We ran WC on TiSi₂O₆ in C2, no. 5 and found that its formation energy per atom is -2.84 eV atom⁻¹. We ran DFT-PBE on AgTi₂ (001) in I4/mmm, no. 139 (6.0 Å thick layer) and found that its work function φ is 3.99 eV. We ran DFT-PBEsol on a (110) film of NiAl (about 14 Å thick, with Ge for the outermost Al) and found that its work function φ is 4.78 eV. When ordered ZnSe₀.₅S₀.₅ in P4̄m2, no. 115 is calculated with PBE+D3(BJ), the computed width of the largest electronic gap close to EF is 1.619 eV and the computed electronic gap between occupied and empty levels is 1.619 eV. When IrRu in Pmmn, no. 59 is calculated with revPBE, the DOS near EF (about ±0.2 eV) is 0.921 states/eV per atom and the average Fermi velocity is 5.071 10⁵ m/s. When the (11-20) surface of ZnGeN2 in R3m (8.1 Å film) is calculated with r2SCANh, the computed VBM–CBM gap is 1.16 eV. Experimentally, bulk ZnGeN2 (beta-NaFeO2-type orthorhombic, Pna21) has a band gap of 3.4 eV (powder, UV-vis diffuse reflectance). We ran DFT-PBEsol on Bi₃Sr (111) in Pm3̄m, no. 221 (11.5 Å thick layer) and found that its DOS near EF (about ±0.2 eV) is 0.673 states/eV per atom. When Al3InB2P2As4 in C2 is calculated with DFT-PBE, the directional harmonic mean hole mass ⟨1/mh*⟩⁻¹ is 0.263 m_0 and the In₂BPAs₂–Al₂BPAs₂ mixing energy (I4̄m2 endmembers as reference) is 4.659 meV per atom.